{"formula": "wurtzite cadmium selenide", "xc": "PET-MAD-S 1.6 (machine-learned potential)", "cell volume per atom [Å3/atom]": 28.8, "expt.": "volume = 28.05 Å³/atom (diffraction)"}
{"formula": "Ga2SeS", "sg": "No. 156", "xc": "PBE+D3(BJ)", "cell volume per atom [Å3/atom]": 22.9}
{"formula": "LaPd3N2I2", "sg": "No. 9", "xc": "DFT (PBEsol)", "cell volume per atom [Å3/atom]": 22.7}
{"formula": "alpha-alane (aluminum hydride)", "case": "-1.6% biaxial strain in the (0001) plane", "xc": "MACE-MPA-0 (machine-learned potential)", "cell volume per atom [Å3/atom]": 8.7, "expt.": "unstrained AlH3 (Pnnm): volume = 9.52 Å³/atom (293 K, diffraction)"}